[r2SCAN+D3(BJ)] C4H5N3Se [P-1], at 4.5 GPa: longest N–neighbour distance in the first coordination sphere = 1.317 angstrom, ΔV/V = -17.58 %
[HSE06+D3] C10H6Cl2N2S2 [P-1], at 4 GPa: me* = 0.78 m_e
[MEAM (force field)] MnNi10 [C2/m], +1.2% uniaxial strain along [010]: cell volume per atom = 11.1 A^3/atom
[HLE17] Al5P2As3 [I-4m2]: calculated bandgap energy = 2.55 eV
[N12] copper aluminum dioxide [I-42d]: cell volume per atom = 10.7 A^3/atom [measured: CuAlO2 (R-3m): volume 10.04 Å³/atom (diffraction)]
[rev-vdW-DF2] TaW3Se7Te [P3m1]: cell volume per atom = 21.9 A^3/atom
[r2SCAN+rVV10] Nb4WSe10 [R3m], +3% biaxial strain in the (0001) plane: calculated bandgap energy = 0.00 eV
[GGA-PBEsol] MnAu8Cu2 [C2/m], +1.5% biaxial strain in the (100) plane: cell volume per atom = 15.9 A^3/atom
[r²SCAN] MgCd2Sc6Ga3 [C2/m]: cell volume per atom = 20.3 A^3/atom
[GGA-PBEsol] Fe2CoPt3 [Cmmm], at 20 GPa: mean density of states in a window of roughly ±0.4 eV centred on EF = 0.961 states/eV per atom, DOS spin polarization near EF = -29.61 %, largest local spin magnetic moment μ_spin = 2.818 μB
[HSE] GdCu2 [Imma], -1.5% biaxial strain in the (001) plane: mean density of states in a window of roughly ±0.2 eV centred on EF = 0.517 states/eV per atom, DOS spin polarization near EF = -0.77 %, largest local spin magnetic moment μ_spin = 7.195 μB
[r²SCAN] MnCoGe [P63/mmc], -0.75% uniaxial strain along [11-20] (remark: doubtful): cell volume per atom = 12.7 A^3/atom
[GGA-PBEsol] LiY2Cu2 [P4/mbm], at 4 GPa (remark: doubtful): mean density of states in a window of roughly ±0.2 eV centred on EF = 0.763 states/eV per atom
[PBEsol+SOC] Gd3Pt2AuIn3 [P-62m], on the lattice of La3Pt2AuIn3: net spin moment = 2.36 μB per atom
[GGA-PBEsol] Ta5Mn4Fe [P4/mmm]: cell volume per atom = 13.8 A^3/atom
[r²SCAN] Ca2HgO3 [Immm]: bulk modulus = 119 GPa
[GGA-PBEsol] Cs2Mg2KTlTe4 [Cm] (remark: doubtful): me* = 0.40 m_e
[HSEsol] BiVCl6 [R-3], +1% uniaxial strain along [0001]: largest local spin magnetic moment μ_spin = 1.878 μB
[PET-OMat-S (machine-learned potential)] FePt6In [P4/mmm] (remark: without LO-TO splitting): highest Γ-point phonon frequency = 194 1/cm
[GGA-PBEsol] SrSn2Te3 [P-3m1]: θD^el = 212.2 K
[PET-OMat-S (machine-learned potential)] Ti6MoFe [I4/mmm], +2.25% uniaxial strain along [001]: cell volume per atom = 16.0 A^3/atom
[OFR2] C10H14MgN4O8 [P-1]: calculated minimum vertical band gap = 3.235 eV
[HSE] Nb4WCr3N4 [Amm2], +0.5% uniaxial strain along [100]: mean density of states in a window of roughly ±0.4 eV centred on EF = 0.272 states/eV per atom, elastic strain energy = 0.501 meV atom⁻¹, uniaxial normal stress (compression negative) = 2.643 GPa
[r2SCAN+D3(BJ)] C6H5FN2 [P-1], at 4 GPa (remark: doubtful): me* = 4.06 m_e